Computed values

1. ruthenium niobium oxide (RuNbO₄) (space group Cmmm): LDA magnetic moment 0.1 μB per atom
2. ordered Li₂CdSn₀.₅Ge₀.₅S₄ (space group Pm), 1 GPa: PBEsol calculated bandgap 2.1 eV
3. Fe₂PtNi₉ intermetallic (space group P4/mmm), +2% [100] uniaxial strain: PET-OMat-S (machine-learned potential) strain energy per atom 2.188 meV atom⁻¹, uniaxial stress σ (positive in tension) 3.144 GPa
4. anatase titania: HSE06 calculated bandgap 3.6 eV [measured: band gap = 3.2 eV (anatase, bulk)]
5. indium gallium oxide (InGaO₃) (space group R32), biaxial ε∥ = +2.4%, (0001) plane: PBE cell length a 5.473 Å, c-axis length 13.84 Å, crystal density 6.452 g/cm^3, mean nearest-neighbour distance 2.081 Å, minimum distance from O to its nearest neighbors 2.035 Å, longest O–neighbour distance in the first coordination sphere 2.141 Å
6. yttrium ruthenium tin silicide (YRu₃SnSi) (space group P6̄m2): r2SCAN calculated bandgap 0.0 eV
7. Hf₈Al₄CN₃ (space group P3̄m1), biaxial ε∥ = +3%, (0001) plane: PBEsol calculated bandgap 0.0 eV
8. La2YScO6 (space group Pm): PBE GH 28.30 GPa, Hill-averaged Young's modulus 72.96 GPa
9. tin zirconium sulfide (SnZrS₃) (space group R3m): r2SCAN calculated bandgap 1.0 eV [measured: SnZrS3 (Pnma): band gap = 1.16 eV (powder, optical measurement)]
10. ordered KTa₀.₅Nb₀.₅O₃ (space group P4/mmm), 2 GPa: HSE06@PBE calculated direct band gap 3.877 eV
11. Y₂PdCdSn₄ intermetallic (space group P4/mmm): PBEsol calculated bandgap 0.0 eV
12. titanium iron sulfide (Ti₄FeS₈) (space group C2/m), 2.5 GPa: PBEsol volume per atom 16 Å^3/atom [measured: Ti4FeS8 (C2/m) at ambient pressure: volume = 17.82 Å³/atom (diffraction)]